Simulation summary

We ran vdW-DF-C09 on CdHfMoO6 [#149] and found that its electron band mass is 1.27 m_e.
We ran r²SCAN on HfN5Nb2Ti2 [#160] and found that its volume is 10.4 Å³ per atom.
We ran GGA-PBEsol on Hf4ZnSn [C2/m] (-1.5% biaxial strain in the (001) plane) and found that its largest Sn–ligand distance in the first coordination shell is 3.591 Å and its relative change in the (001) interplanar spacing is 1.787 %.
We ran GGA-PBEsol on HfO6Si2 [#21] and found that its a-axis lattice constant is 5.188 Å, its unit-cell edge length b is 9.831 Å, its c is 5.983 Å, its density is 3.598 g cm⁻³, its average nearest-neighbor distance ⟨d_NN⟩ is 1.657 Å and its shortest Si–neighbor distance in the first coordination shell is 1.621 Å.
When Au [Im-3m] is calculated with r2SCAN+rVV10, the electronic DOS in a window of about ±0.2 eV centered on the Fermi energy is 0.271 states/eV per atom, the ⟨v_F⟩ is 14.72 10⁵ m/s and the total energy with respect to the face-centered cubic phase is 21.76 meV per atom.
We ran SevenNet-0 (machine-learned potential) on Zr2N2O [I4/mmm] and found that its polycrystalline shear modulus in the Voigt-Reuss-Hill approximation is 27.46 GPa, its polycrystalline Young's modulus (Hill) is 77.02 GPa, its maximum phonon frequency at Γ (simulation cell) is 755.2 cm^-1, its isotropic Poisson ratio (VRH) is 0.403, its isotropic aggregate V_P is 6.396 km/s and its transverse acoustic velocity v_T in polycrystalline form is 2.583 km/s.
We ran GGA-PBE on dhcp Al and found that its electronic DOS in a window of about ±0.2 eV centered on the Fermi energy is 0.395 states/eV per atom and its ⟨v_F⟩ is 13.07 10⁵ m/s.
We ran GGA-PBE on ordered Hf0.5Zr0.5N [#187] (+1.6% (0001) biaxial strain) and found that its relative change in the (0001) interplanar spacing is -0.652 %.
When SiV [#65] is calculated with GGA-PBE (remark: without LO-TO splitting), the highest Γ-point phonon frequency is 420 cm^-1.
When O8Se2VY [#39] is calculated with r²SCAN, the highest spin moment of any atom is 0.000 μB.
When Cs6CoZnCl10 [I-42m] (-2.4% uniaxial strain along [110]) is calculated with revPBE, the highest spin moment of any atom is 2.432 μB.
We ran GFN1-xTB (tight binding) on a two-dimensional structure of PtSe2 (in-plane ε_xx = ε_yy = -1%) (remark: without LO-TO splitting) and found that its highest Γ-point phonon frequency is 221 cm^-1.
When W3MoO12 [P4/mmm] (-2% biaxial strain in the (110) plane) is calculated with PET-OMat-S (machine-learned potential), the volume is 13.9 Å³ per atom.
We ran GGA-PBE on cristobalite-type BO4P (+0.5% uniaxial deformation along [100]) and found that its electron band mass is 0.58 m_e.
We ran PET-MAD-S 1.6 (machine-learned potential) on NbTaB2 [P4/mmm] and found that its volume is 12.3 Å³ per atom.
We ran GGA-PBEsol on F6Li2Mn [#136] (ε_biax = -2.4% in the (001) plane, all other strains zero) and found that its average nearest-neighbor distance ⟨d_NN⟩ is 1.838 Å, its shortest F–neighbor distance in the first coordination shell is 1.805 Å and its largest F–ligand distance in the first coordination shell is 2.015 Å.
When BiMgSSb [#129] (pressurized to 3 GPa) is calculated with GGA-PBEsol, the volume is 23.2 Å³ per atom.
When zinc-blende GaP (-1.2% (001) biaxial strain) is calculated with GGA-PBE (remark: without LO-TO splitting), the highest Γ-point phonon frequency is 350 cm^-1. When unstrained GaP (zinc blende, F-43m) is measured, the highest zone-centre phonon is 367.3 cm⁻¹ (300 K, Raman scattering).
When a two-dimensional structure of HfSSe is calculated with GGA-PBE, the ionization potential (IP) is 5.82 eV.
When Mn3Co3Sn2 [Amm2] (-3% biaxial strain in the (001) plane) is calculated with LDA, the electronic DOS in a window of about ±0.2 eV centered on the Fermi energy is 1.387 states/eV per atom, the degree of spin polarisation around E_F is -23.70 % and the highest spin moment of any atom is 1.978 μB.
When Ti3Hf2C2N3 [Imm2] (+2% biaxial strain in the (001) plane) is calculated with LAK, the electronic DOS in a window of about ±0.2 eV centered on the Fermi energy is 0.327 states/eV per atom.
We ran GGA-PBE on Al4As4GaP [#160] (ε_biax = +2% in the (0001) plane, all other strains zero) (remark: doubtful) and found that its ε_∞ (isotropic average) is 10.31 and its n_∞ (orientational average) is 3.211.
We ran r²SCAN on AuGaZn [#216] and found that its bulk modulus is 97 GPa.
We ran revTPSS on ordered Sn0.5Si2.5N4 [#166] and found that its volume is 9.2 Å³ per atom.
We ran PBE+D3(BJ) on N2SiZn [#160] (-0.8% (0001) biaxial strain) and found that its calculated E_g^dir is 0.757 eV.
We ran B3LYP on SnSiO4 [C2221] (-1% biaxial strain in the (001) plane) and found that its calculated E_g^dir is 5.059 eV.
When cubic AgNbO3 is calculated with HSE06@PBE, the calculated VBM–CBM gap is 3.35 eV. In the lab, AgNbO3 (phase not stated) shows a band gap of 2.9 eV.
When InS [#225] is calculated with r²SCAN, the C44 is 18.59 GPa, the isotropic Poisson ratio (VRH) is 0.421, the isotropic aggregate V_P is 3.853 km/s, the transverse acoustic velocity v_T in polycrystalline form is 1.427 km/s and the θ_D^el is 171.2 K.
We ran MACE-MPA-0 (machine-learned potential) on Cd3SeTe2 [#8] and found that its volume is 34.5 Å³ per atom.
When BPS4 [#23] (+1.2% (001) biaxial strain) is calculated with PBEsol+D3, the calculated E_g^dir is 1.712 eV. Experimentally, unstrained BPS4 (alloy, Ibam) has a band gap of 3.3 eV (UV-vis-NIR spectroscopy).
We ran PET-OMat-S (machine-learned potential) on Fe3Co3Cd2C2 [P4mm] (remark: without LO-TO splitting) and found that its highest Γ-point phonon frequency is 606 cm^-1.
We ran GGA-PBE on N2TaV [#25] and found that its enthalpy of formation is -1.09 eV atom⁻¹.